Simulation summary

* AuPClF3 in P21/m: r2SCAN+D4 calculated band gap E<sub>g</sub> 3.64 eV
* rhombohedral Cs<sub>2</sub>Sm<sub>4</sub>O<sub>7</sub> in R32, #155: hybrid DFT (HSE06) (remark: 4f levels left out) calculated band gap E<sub>g</sub> 3.39 eV
* stannite-type Cu<sub>2</sub>MgSnS<sub>4</sub>: hybrid DFT (HSE06) calculated band gap E<sub>g</sub> 1.58 eV; vs experimental value: band gap 1.6 eV
* trigonal Ta<sub>9</sub>B<sub>3</sub>As<sub>5</sub>Te<sub>2</sub> in P3m1, #156: r2SCAN+rVV10 calculated band gap E<sub>g</sub> 0.00 eV
* cubic GdPd<sub>4</sub>Ag in F-43m, #216: DFT (r2SCAN) calculated band gap E<sub>g</sub> 0.00 eV
* SrAu4Ga4 in P4/nbm: DFT (r2SCAN) calculated band gap E<sub>g</sub> 0.00 eV
* Li2InO2F in Pmmn: hybrid DFT (HSE06) calculated band gap E<sub>g</sub> 4.31 eV
* orthorhombic LaCrOSe<sub>2</sub> in Pnma, #62: DFT (r2SCAN) calculated band gap E<sub>g</sub> 0.93 eV
* monoclinic K<sub>8</sub>Cu<sub>3</sub>O<sub>8</sub> in C2/m, #12: DFT (r2SCAN) calculated band gap E<sub>g</sub> 0.73 eV
* trigonal Cs<sub>2</sub>RbCl<sub>3</sub> in P-3m1, #164: DD-r2SCANH with spin-orbit coupling calculated band gap E<sub>g</sub> 8.51 eV
* trigonal Sr<sub>2</sub>SeBr<sub>2</sub> in P-3m1, #164: hybrid DFT (HSE06) calculated band gap E<sub>g</sub> 4.34 eV
* AgOsF6 in P42/mcm: DFT (r2SCAN) calculated band gap E<sub>g</sub> 1.81 eV
* orthorhombic Sr<sub>2</sub>CuF<sub>6</sub> in Cmce, #64: r2SCAN+rVV10 calculated band gap E<sub>g</sub> 2.58 eV
* monoclinic LuHS<sub>2</sub> in P2<sub>1</sub>/m, #11: an optimally tuned hybrid with spin-orbit coupling calculated band gap E<sub>g</sub> 3.32 eV
* Ca2FeReO6 in P21/c: DFT (r2SCAN) calculated band gap E<sub>g</sub> 0.00 eV; vs experimental value: band gap 0.05 eV (monoclinic double perovskite, approximate, below 150 K, photoelectron spectroscopy)
* Tl3PbBr5 in P41: hybrid DFT (HSE06) calculated band gap E<sub>g</sub> 3.50 eV
* Li3Mg2ZnN3 in Imm2: hybrid DFT (HSE06) calculated band gap E<sub>g</sub> 3.01 eV
* rhombohedral GeH<sub>4</sub> in R3, #146: r2SCAN+rVV10 calculated band gap E<sub>g</sub> 1.79 eV
* rhombohedral Na<sub>3</sub>MoO<sub>3</sub>F<sub>3</sub> in R3, #146: DFT (r2SCAN) calculated band gap E<sub>g</sub> 4.43 eV
* K2BaSrAs2 in P21/m: DD-RSH-CAM with spin-orbit coupling calculated band gap E<sub>g</sub> 2.19 eV
* Sr2CaMoO6 in Pmmn: hybrid DFT (HSE06) calculated band gap E<sub>g</sub> 3.40 eV; vs experimental value: Sr2CaMoO6 (P21/c): optical gap 2.7 eV (at room temperature, from the onset of optical absorption)
* rhombohedral Nb<sub>2</sub>Be<sub>17</sub> in R-3m, #166: DFT (r2SCAN) calculated band gap E<sub>g</sub> 0.00 eV; vs experimental value: band gap 0 eV (rhombohedral, a metal, no gap)
* hexagonal GdHS in P-6m2, #187: DFT-PBE calculated band gap E<sub>g</sub> 1.37 eV
* tetragonal Tl<sub>2</sub>Cu<sub>3</sub>O<sub>4</sub> in I4/mmm, #139: rev-vdW-DF2 calculated band gap E<sub>g</sub> 0.00 eV